Formula & Space group & Method & Modulus of rigidity [GPa] & Modulus of elasticity [GPa] & experimental value \\
\hline
Li8SrAl4 & I4/mmm & DFT-r2SCAN & 20 & 49 & - \\
Sc2TiO5 & Cmc21 & DFT-r2SCAN & 71 & 188 & - \\
BiScS3 & R3c & DFT-r2SCAN & 26 & 69 & - \\
SrCu(AsO4)F & P212121 & r2SCAN+U & 29 & 76 & - \\
Ti2Ge3 & Cmce & DFT-r2SCAN & 60 & 153 & - \\
Ca2LaSi4 & Immm & DFT-r2SCAN & 50 & 121 & - \\
Ba2S3 & I41md & r2SCAN+rVV10 & 18 & 46 & - \\
Ho3N2Se & P6_3/mmc & DFT-r2SCAN & 97 & 236 & - \\
Mn3GeN & I4/mcm & DFT-r2SCAN & 58 & 146 & - \\
Ag2NiF6 & P2_1/c & DFT-r2SCAN & 21 & 57 & - \\
Ba3Zr2S7 & I4/mmm & DFT-r2SCAN & 34 & 86 & Ba3Zr2S7 (P42/mnm): Young's modulus 69 GPa (nanoindentation of a single crystal) \\
TbPd2Si2 & I4/mmm & DFT-r2SCAN & 60 & 159 & - \\
K2MoF5 & C2/c & r2SCAN+U & 14 & 38 & - \\
BaLaSmCuO5 & Cmmm & r2SCAN+rVV10 & 65 & 169 & - \\
RbSbS3 & P2_1 & r2SCAN+rVV10 & 11 & 27 & - \\
Sr4SnN4 & P-1 & r2SCAN+U & 34 & 88 & - \\
W2B & I4/mcm & DFT-r2SCAN & 171 & 442 & - \\
Ni2P2O7 & C2/m & r2SCAN+U & 69 & 178 & - \\
Ba4Ir2O9 & P-3m1 & DFT-r2SCAN & 51 & 129 & - \\
Ti2TlC & P6_3/mmc & DFT-r2SCAN & 97 & 234 & - \\
Os2Al3 & I4/mmm & DFT-r2SCAN & 131 & 328 & - \\
Ca2Ta2O7 (calcium pyrotantalate) & C2/m & DFT-r2SCAN & 32 & 87 & - \\
ordered Mg0.6Hg0.4Se & C2 & r2SCAN+rVV10 & 15 & 41 & - \\
SnGeS3 & P21/c & r2SCAN+rVV10 & 16 & 37 & - \\
Y4GaGe3 & Pmm2 & DFT-r2SCAN & 60 & 145 & - \\
YWB4 & Pbam & DFT-r2SCAN & 206 & 475 & - \\
LaTh & P4/mmm & r2SCAN+rVV10 & 28 & 67 & - \\
Pt2HfIn & Fm-3m & DFT-r2SCAN & 31 & 88 & - \\
TiMo7 & P4/mmm & DFT-r2SCAN & 109 & 285 & - \\
Gd2SnSe5 & Pbam & r2SCAN+rVV10 & 39 & 98 & - \\
CdZn2S3 & Cc & DFT-r2SCAN & 28 & 74 & - \\
La3CuSnSe7 & P6_3 & r2SCAN+rVV10 & 27 & 70 & - \\